DFT results

compound	symmetry	case	theory	remark	computed VBM–CBM gap [eV]	observed
ScCoBC	Pmc21	-	v2-sregTM	-	0.0	-
Au2HgSiSTe3	Cm, monoclinic	-	GGA-PBEsol	doubtful: the gap is so narrow that the bands may be crossed or inverted	0.1	-
Ga2B2NAs3	Amm2	-	optB88-vdW	-	0.0	-
La2FeAlO6	P4/mmm, tetragonal	-	WC	-	0.0	-
Sr3MnN3	P63/m	+1% biaxial strain in the (0001) plane, other dimensions held	PBEsol+DMFT	-	0.0	-
TiTaSTe3	P3m1, trigonal	using the ZrTaSTe3 cell parameters	PBEsol+DMFT	-	0.0	-
palladium disulfide (PdS2)	Pnnm, orthorhombic	+1.2% (100) biaxial strain	HSE06	-	0.0	unstrained PdS2 (Pbca): band gap = 0.7 eV
GdScCu4	Pmma, orthorhombic	-	HSE12s	-	0.0	-
Hf4MoGa	P4/mcc, tetragonal	-	GGA-PBEsol	-	0.0	-
Ni5B2	Cmmm, orthorhombic	-	HSE06	-	0.0	-
GaAlPAs	Pmm2, orthorhombic	at 1.5 GPa	HSE06	-	1.9	-
La4Au3Pb	Pmm2, orthorhombic	using the La4Au3Ge cell parameters	r²SCAN	-	0.0	-
Si5GeC4	Imm2	-	GGA-PBEsol	-	0.0	-
Zr3Ga4	Immm, orthorhombic	-	SOGGA11	-	0.0	-
Fe2PtNi3	P4/mmm, tetragonal	-1.6% (001) biaxial strain	r²SCAN	-	0.0	-
In3AlP2As2	Cmm2	-	r2SCAN0	-	2.4	-
ScTiHf2Pd12	I4/mmm, tetragonal	ε_[100] = -1%, uniaxial	WC	-	0.0	-
Ru2NiSnSi2	P4/mmm, tetragonal	using the Ru2NiGeSi2 cell parameters	HSE06	-	0.0	-
Ti2AsPSe8	C2/m, monoclinic	-3.6% (001) biaxial strain, out-of-plane dimension fixed	rev-vdW-DF2	-	0.0	-
SrCaSe4	P4/nbm, tetragonal	-	GW (G₀W₀@r2SCAN)	-	2.0	-
CoNi2Si4	R-3m, rhombohedral	using the CoNi2Ge4 cell parameters	r²SCAN	-	0.0	-
MnFe6	C2/m, monoclinic	under uniaxial strain of +3% in the [010] direction, other dimensions fixed	HSE06	not the ground state; doubtful: it relaxed to a cell whose proportions differ from the given one's by over 8%	0.0	-
La2AgGa	Fm-3m, cubic	-	HSE06	-	0.0	-
Mo2Cr3C2	C2/m, monoclinic	-	HSE06	-	0.0	-
La3Al15Zr5O37	Cc, monoclinic	-	SCAN+rVV10	doubtful: the cells may differ in a second way, such as a distortion that only some of them made, so their differences needn't come from the stated change	4.3	-
MgPt2Al	P4/mmm, tetragonal	ε_[001] = +1%, uniaxial	HSE06	-	0.0	-
Sc5In2N7	C2/m, monoclinic	ordered, space group C2/m, 33% unlike pairs	HSEsol	-	1.6	-
NaMgAsO4	I-4	-	HSEsol	-	5.8	-
In4GaAlN3As3	Cm	-	HSE06	-	0.0	-
SO2	P42/mnm	-	vdW-DF2	-	0.0	-
RhSn2	I4/mcm, tetragonal	-2% (110) biaxial strain	optB86b-vdW	-	0.0	unstrained RhSn2 (C16, I4/mcm): band gap = 0 eV (a metal, no gap)
ramsdellite TiO2	Pnma	-1% biaxial strain in the (100) plane	WC	-	2.6	unstrained TiO2 (phase not stated): band gap = 3.05 eV (at T above 800 K)